Simulation summary

crystal & space group & system & theory & remark & result & measured \\
\hline
Pd1 Pt1 Se4 & C2/m & +1.5% biaxial strain in the (100) plane & r2SCAN+D3(BJ) & - & a-axis lattice constant 11.77 Å; unit-cell edge length b 3.800 Å; unit cell dimension c 6.581 Å; density ρ 8.401 g cm⁻³; avg. NN distance r$_{NN}$ 2.524 Å; distance from platinum to the closest atom in its first coordination shell 2.520 Å & - \\
HfZr2PbO8 & I-42m & - & PBEsol & - & elastic stiffness coefficient c$_{44}$ 22.94 GPa; highest zone-center phonon frequency of the computed cell 668.2 cm^-1; VRH Poisson's ratio 0.373; longitudinal acoustic velocity (polycrystalline average) 5.489 km s⁻¹; transverse elastic wave velocity in the polycrystal 2.466 km s⁻¹; elastic Debye temperature θ$_{D}$ 366.6 K & - \\
Br2 Cs2 F1 H1 Rb2 & P2/m & - & PBEsol & doubtful: the cell and its end members may not have kept one structure & ΔH$_{mix}$ relative to Rb$_{4}$HFBr$_{2}$ (P2/m) and Cs$_{4}$HFBr$_{2}$ (P2/m) 11.81 meV/atom & - \\
Al3 Ga1 N3 P1 & Amm2 & at 10 GPa & r²SCAN & - & longest N bond length in the first coordination shell 1.984 Å; ΔV/V -5.508 % & - \\
Rb2Al2SiGe & Amm2 & - & GW (G0W0@r2SCAN) & - & calculated energy band gap 0.50 eV & - \\
H1 Hf1 N1 & F$\bar{4}$3m & - & PET-OMAD-S (machine-learned potential) & - & bulk modulus K 193 GPa & - \\
Ge2 La1 Ni1 & R$\bar{3}$m & - & PET-OMat-S (machine-learned potential) & - & atomic volume 19.7 A^3/atom & - \\
Ir3 Pt1 Rh4 & R$\bar{3}$m & - & HSE06 & - & formation enthalpy 0.01 eV/atom & - \\
Ga1 O3 Sc1 & R$\bar{3}$c & - & HISS & - & calculated energy band gap 6.65 eV & - \\
Mn1 P1 Pd5 & P4/mmm & on the lattice of MnNi5P & PET-OMat-S (machine-learned potential) & - & lowest zone-center optical phonon frequency (negative if imaginary) 140.5 cm^-1 & - \\
Ti$_{3}$GaC$_{2}$ MAX phase & - & - & PET-MAD-S 1.6 (machine-learned potential) & - & formation enthalpy -0.96 eV/atom & - \\
Cd1 Cu1 Pt2 & P4/mmm & - & r2SCAN+D3(BJ)-ATM+SOC & - & near-Fermi-level density of states (DOS, window half-width ≈ 0.2 eV) 0.413 states/eV per atom; average v$_{F}$ 6.954 10⁵ m/s & - \\
Al3 As1 P2 & I$\bar{4}$m2 & +3% biaxial strain in the (001) plane & PBEsol & - & strain-induced change in total energy 13.38 meV/atom; mean in-plane stress (negative in compression) 3.279 GPa & - \\
C1 Mg1 Sc1 Sn1 Ti1 & Pmmm & +2.25% uniaxial strain along [010], other dimensions held & MACE-MPA-0 (machine-learned potential) & - & strain-induced change in total energy 3.924 meV/atom; tension-positive uniaxial stress 3.142 GPa & - \\
Cr2 Hf3 Mo6 Zr1 & R3m & - & HSE06 & - & formation enthalpy 0.08 eV/atom & - \\
Ca2 O5 Rb1 Ta1 & Immm & - & r²SCAN & - & atomic volume 14.6 A^3/atom & - \\
Al1 Ga1 In1 P3 & P3m1 & +1% biaxial strain in the (0001) plane & r²SCAN & - & atomic volume 22.4 A^3/atom & - \\
La2 Pd1 Pt1 & Amm2 & on the lattice of La2PdCu & PBEsol & - & near-Fermi-level density of states (DOS, window half-width ≈ 0.2 eV) 0.722 states/eV per atom; average v$_{F}$ 5.106 10⁵ m/s; orientationally averaged unscreened plasma frequency 4.952 eV; directionally averaged resistivity–mean free path product 11.89 10⁻¹⁶ Ω m² & - \\
baddeleyite-type TaNO & - & - & PBEsol & - & atomic volume 10.6 A^3/atom & volume 10.76 Å³/atom (diffraction) \\
ordered Ge$_{0.25}$Sn$_{0.75}$ & I$\bar{4}$2d & - & r²SCAN & - & near-Fermi-level density of states (DOS, window half-width ≈ 0.2 eV) 0.021 states/eV per atom & - \\
Au2 Li2 S4 Ti1 & I$\bar{4}$2m & - & SG4 & - & hole effective mass (harmonic mean over directions) 0.576 mₑ & - \\
Ag1 C6 Cu2 K3 & C2/m & - & r²SCAN & - & formation enthalpy 0.20 eV/atom & - \\
As2 Ca1 La1 Pd2 & P$\bar{3}$m1 & +2.4% uniaxial strain along [11-20] & r2SCAN+D3(BJ) & - & atomic volume 21.6 A^3/atom & - \\
Cd2 Se3 Zn1 & I$\bar{4}$m2 & at 3 GPa & PET-OMat-S+D3(BJ) (machine-learned potential) & - & atomic volume 25.3 A^3/atom & - \\